Calculated properties

We ran HSE06@PBE on trigonal MgZnSe$_{2}$ [#156] (uniaxial strain ε = +1.5% along [0001]) and found that its computed E$_{gap}$ is 2.58 eV.

We ran r2SCAN+D3(BJ) on trigonal Hf$_{2}$SnS$_{4}$Se$_{2}$ [#156] (pressurized to 1 GPa) and found that its mean atomic volume is 22.8 Å^3/atom.

We ran HSE06 hybrid DFT on cubic NaCaCoH$_{6}$ [#216] (using the NaSrCoH$_{6}$ cell parameters) and found that its computed E$_{gap}$ is 4.42 eV.

When orthorhombic V$_{3}$B$_{4}$ [#71] (sheared by +1.5% between the [001] and [010] axes) is calculated with DFT (PBEsol), the computed E$_{gap}$ is 0.00 eV.

We ran optPBE-vdW on tetragonal Ti$_{4}$RuPt [#123] and found that its mean atomic volume is 15.7 Å^3/atom.

When tetragonal HfTiGe$_{2}$O$_{8}$ [#82] is calculated with WC, the mean atomic volume is 9.9 Å^3/atom.

When hexagonal SnGe [#186] is calculated with PET-OMAD-S (machine-learned potential), the polycrystalline shear modulus in the Voigt-Reuss-Hill approximation is 24.19 GPa, the Young's modulus (Voigt–Reuss–Hill average) is 62.19 GPa, the structural energy difference relative to the P21 form is -62.57 meV/atom, the Poisson's ratio ν$_{H}$ in the Hill approximation is 0.285, the empirically predicted hardness H$_{V}$ is 3.652 GPa and the longitudinal wave velocity of the polycrystalline aggregate is 3.802 km/s.

We ran DFT (PBEsol) on tetragonal In$_{2}$GeTe$_{4}$ [#119] and found that its D(E) averaged from about 0.2 eV below to about 0.2 eV above E$_{F}$ is 0.597 states/eV per atom.

When orthorhombic silver(I) dicyanamide [#62] (pressurized to 6 GPa) is calculated with r2SCAN meta-GGA, the mean atomic volume is 12.0 Å^3/atom. In experiments on AgC2N3 (Pnma) at ambient pressure, the volume is 14.53 Å³/atom (diffraction).

We ran r2SCAN meta-GGA on triclinic Ge$_{2}$Te$_{3}$ [#1] (using the Sn$_{2}$Te$_{3}$ cell parameters) and found that its computed E$_{gap}$ is 0.44 eV.

We ran vdW-DF-C09 on cubic Ca$_{8}$Co [#225] (uniaxial strain ε = +1.5% along [110]) (remark: doubtful) and found that its D(E) averaged from about 0.2 eV below to about 0.2 eV above E$_{F}$ is 0.684 states/eV per atom.

When trigonal Ga$_{2}$Al$_{4}$As$_{3}$Bi$_{3}$ [#156] is calculated with DFT (PBEsol), the computed E$_{gap}$ is 0.00 eV.

When β-lead monoxide [#57] (uniaxial strain ε = +0.8% along [001]) is calculated with r2SCAN+D3(BJ), the m$_{e}$* is 0.34 m0.

When PdAgCuS4 [Imma] is calculated with MACE-MPA-0 (machine-learned potential), the mean atomic volume is 19.2 Å^3/atom.

When C40 titanium disilicide [#180] ((10$\bar{1}$0) biaxial strain, ε$_{∥}$ = +2%, ε$_{⊥}$ = 0) is calculated with HSE06 hybrid DFT, the computed E$_{gap}$ is 0.00 eV. When unstrained TiSi2 (ε) is measured, the band gap is 0 eV (metallic, no gap).

We ran DFT-LDA on monoclinic Be$_{2}$HgSe$_{3}$ [#9] and found that its computed E$_{gap}$ is 1.53 eV.